Simulation summary

Experiment gives unstrained O6RuScSr2 (P21/c) an ordered moment of 1.97 μB (for Ru, 3 K, neutron powder diffraction). rMS-RPBEl predicts that cubic O6RuScSr2 (No. 225) (same cell size and shape as Ba2ScRuO6) has a largest single-site spin moment (m_max) of 2.001 μ_B.
HISS gives SrMn2Bi2 (P-3m1) (on the lattice of CaMn2Bi2) a largest single-site spin moment (m_max) of 4.765 μ_B.
DFT (PBEsol) gives hexagonal CsNdS2 (No. 194) (-1.5% biaxial strain parallel to (0001)) a largest single-site spin moment (m_max) of 2.905 μ_B, a total energy per atom referenced to zero strain of 3.669 meV/atom and an average in-plane stress (tensile positive) of -1.247 GPa.
SCAN+rVV10 gives monoclinic K3La2S6Tb (No. 12) a largest single-site spin moment (m_max) of 5.854 μ_B.
r²SCAN+D3(BJ) predicts that AgO2F6 (P-1) (at 1 GPa) has a largest single-site spin moment (m_max) of 0.330 μ_B.
Measurements on unstrained Ni2GeO4 (cubic, Fd-3m) find an ordered moment of 2.2 μB (for Ni, 4.2 K). optB86b-vdW gives cubic nickel germanate (No. 227) (-2% biaxial strain parallel to (001)) a largest single-site spin moment (m_max) of 1.547 μ_B.
PBEsol+SOC predicts that rhombohedral CoI6Na2Sn (No. 146) has a largest single-site spin moment (m_max) of 1.944 μ_B and a largest absolute orbital contribution to an atom's magnetic moment of 0.285 μ_B.
In experiments on unstrained FeTaO4 (P42/mnm), the ordered moment is 2.96 μB (for Fe, 77 K). r²SCAN+rVV10 gives tetragonal iron(III) tantalate (No. 119) (-2.4% biaxial strain parallel to (001)) (remark: doubtful: the result may have an error that comes from the set-up or the analysis) a largest single-site spin moment (m_max) of 3.912 μ_B.
DFT (PBEsol) gives Fr2MoOI5 (I4mm) (remark: not the ground state) a largest single-site spin moment (m_max) of 0.417 μ_B.
When CrGeTe3 (R-3) is measured, the ordered moment is 3 μB (layered van der Waals crystal, ferromagnetic, single crystal, for Cr, 10 K, magnetization). HSE06 hybrid DFT gives rhombohedral CrGeTe3 (No. 148) a largest single-site spin moment (m_max) of 3.448 μ_B.
r²SCAN+rVV10 gives cubic F6In2MnZn (No. 225) a largest single-site spin moment (m_max) of 4.416 μ_B.
PBEsol+SOC gives tetragonal I4MnRb2 (No. 139) (-2.25% biaxial strain parallel to (001)) a largest single-site spin moment (m_max) of 4.256 μ_B and a largest absolute orbital contribution to an atom's magnetic moment of 0.033 μ_B.
WC gives triclinic FeO7P2Zn (No. 1) a largest single-site spin moment (m_max) of 3.628 μ_B.
MS-B86bl predicts that triclinic CuF6Ge (No. 2) has a largest single-site spin moment (m_max) of 0.808 μ_B.
LDA+U gives monoclinic BrCoF (No. 11) a largest single-site spin moment (m_max) of 2.615 μ_B.
WC predicts that Fr2MnI4Cl2 (I4/mmm) has a largest single-site spin moment (m_max) of 3.159 μ_B.